First-principles data

Formula, Space group, Case, lab value, Theory, Remark, Result
MgZn3O4, P3m1, +0.5% isotropic strain within the (0001) plane, -, DFT (r2SCAN), -, out-of-plane strain ε⊥ for the (0001) orientation -0.509 %
FePt2Cu, Pmmm, uniaxially strained by +1% along [010], -, DFT-PBEsol, -, N(E) within ~0.4 eV of EF 0.736 states/eV per atom; max. atomic spin moment ms 3.076 μ_B; E_strained − E_unstrained 0.690 meV atom⁻¹; uniaxial stress σ (positive in tension) 1.662 GPa
AgZrS2, R3m, -, -, WC, -, N(E) within ~0.2 eV of EF 0.417 states/eV per atom; average vF 4.578 10⁵ m/s
tetragonal strontium hafnium oxide, I4/mcm, +4.5% isotropic strain within the (001) plane, -, DFT-PBE, doubtful, E_strained − E_unstrained 47.18 meV atom⁻¹
PtCo2NiB4, Pm, -0.5% biaxial strain in the (100) plane, -, PET-OMat-S (machine-learned potential), -, mean atomic volume 8.6 Å^3/atom
MgZnO2, P3m1, "+3% biaxial strain in the (0001) plane, other dimensions held", -, revPBE, -, electron effective mass m* 0.24 m_0
wurtzite AlN, P63mc, "+1% biaxial strain in the (0001) plane, other dimensions held", "unstrained AlN (2H, P63mc): band gap = 6.2 eV (direct)", GW (G0W0@PBE), -, calculated electronic band gap 5.39 eV
indium(II) sulfide, -, "ultrathin sheet, uniaxially strained in-plane by +1.5%, normal to a shortest lattice vector, remaining dimensions unchanged", -, HSE06@PBE, -, IP 6.85 eV
ScFe2VO6, Cmc21, -, -, DFT (r2SCAN), -, "calculated gap between occupied and unoccupied bands at the sampled k-points (may overestimate the band gap, reported as 0 below 0.1 eV) 0.45 eV"
8H-zinc monosulfide, -, -, "volume = 19.71 Å³/atom (8-layer polytype, diffraction)", SevenNet-l3i5 (machine-learned potential), -, mean atomic volume 20.2 Å^3/atom
AlMoN2, P-3m1, -, -, DFT-PBE, doubtful: it includes the strain energy of another functional's geometry, ΔEf -0.67 eV/atom
selenious anhydride, Pmc21, -, "SeO2 (P42/mbc): volume = 14.65 Å³/atom (173 K, diffraction)", PBE+D3(BJ), -, mean atomic volume 14.7 Å^3/atom
ScGaP2O8, P-4, -, -, MACE-MPA-0 (machine-learned potential), -, ΔEf -2.65 eV/atom
InGa2As2Sb, Imm2, -2% biaxial strain in the (001) plane, -, DFT (LDA), -, E_strained − E_unstrained 6.333 meV atom⁻¹; mean in-plane stress (negative in compression) -2.024 GPa
Cu3Au-type Pt3In, -, -, -, DFT (r2SCAN), -, bulk modulus K 220 GPa
NbWS3Te, P3m1, -, -, PBE+D3(BJ), -, mean atomic volume 19.5 Å^3/atom
δ-TaN, Fm-3m, -, "TaN (P-6m2): bulk modulus = 351 GPa (powder, in situ high-pressure X-ray diffraction)", DFT-PBE, doubtful, bulk modulus K 332 GPa
half-Heusler MgCuSb, F-43m, -, a = 6.152 Å (cubic fluorite-like), DFT-PBEsol, -, cell parameter a 6.166 Å; density ρ 5.938 g/cc; mean nearest-neighbor separation 2.670 Å; shortest Mg–neighbor distance in the first coordination shell 2.670 Å; d_max from Mg to its first coordination shell 2.670 Å
antiperovskite MgCo3C, -, -, -, SCAN, doubtful: it includes the strain energy of another functional's geometry, ΔEf 0.03 eV/atom
Er3Mn3Co8B4, P6/mmm, -, -, DFT-PBE, 4f levels left out, "calculated gap between occupied and unoccupied bands at the sampled k-points (may overestimate the band gap, reported as 0 below 0.1 eV) 0.00 eV"
GeSiO4, P21212, +1.2% isotropic strain within the (100) plane, -, HSE06@PBE, -, calculated minimum vertical band gap 4.865 eV
CdZnSeTe, Pmm2, +2% isotropic strain within the (001) plane, -, GW (G0W0@PBE), -, calculated electronic band gap 1.46 eV
LiBiO2, P4mm, -, LiBiO2 (Ibam): volume = 14.51 Å³/atom (diffraction), SevenNet-l3i5+D3(BJ) (machine-learned potential), -, mean atomic volume 13.5 Å^3/atom
TaNb3As2P2, Pmm2, -, -, DFT (r2SCAN), -, cell parameter a 3.376 Å; b-axis length 3.409 Å; unit-cell parameter c 11.61 Å; density ρ 8.345 g/cc; mean nearest-neighbor separation 2.558 Å; shortest Ta–neighbor distance in the first coordination shell 2.524 Å
chalcopyrite CuBS2, -, -, "a = 5.044, c = 8.947 Å (powder X-ray diffraction)", DFT-PBEsol, -, cell parameter a 4.946 Å; unit-cell parameter c 9.012 Å; density ρ 4.172 g/cc; mean nearest-neighbor separation 2.014 Å; shortest S–neighbor distance in the first coordination shell 1.938 Å; d_max from S to its first coordination shell 1.938 Å
fcc calcium metal, -, uniaxially strained by -2% along [001], -, DFT (r2SCAN), -, N(E) within ~0.2 eV of EF 1.194 states/eV per atom; E_strained − E_unstrained 0.352 meV atom⁻¹; uniaxial stress σ (positive in tension) -0.139 GPa
alpha-disodium disulfide, P-62m, "ε = +3% along [11-20], all other strain components zero", -, PET-MAD-S 1.6 (machine-learned potential), -, E_strained − E_unstrained 3.369 meV atom⁻¹; uniaxial stress σ (positive in tension) 1.601 GPa
KAgPdBr4, Pmmm, -, -, DFT-PBE, -, calculated minimum vertical band gap 0.976 eV
4H-carborundum, -, -3% isotropic strain within the (0001) plane, "unstrained SiC (4H, P63mc): hole mass = 1 m_e (density-of-states)", PBEsol+D3, -, hole effective mass (harmonic mean over directions) 0.749 m_0; E_strained − E_unstrained 37.52 meV atom⁻¹; mean in-plane stress (negative in compression) -20.39 GPa
cubic Y2O3, Ia-3, -1.2% biaxial strain in the (001) plane, unstrained Y2O3 (Ia-3): volume = 14.81 Å³/atom (diffraction), DFT (r2SCAN), -, mean atomic volume 14.8 Å^3/atom
Pt2Ru2GeSi3, Pm, -, -, WC, -, ΔEf -0.59 eV/atom
rock-salt YAs, Fm-3m, "-2.25% uniaxial strain along [001], other dimensions held", -, DFT-PBEsol, without LO-TO splitting, highest phonon wavenumber at q = 0 (without LO–TO splitting) 220 cm^-1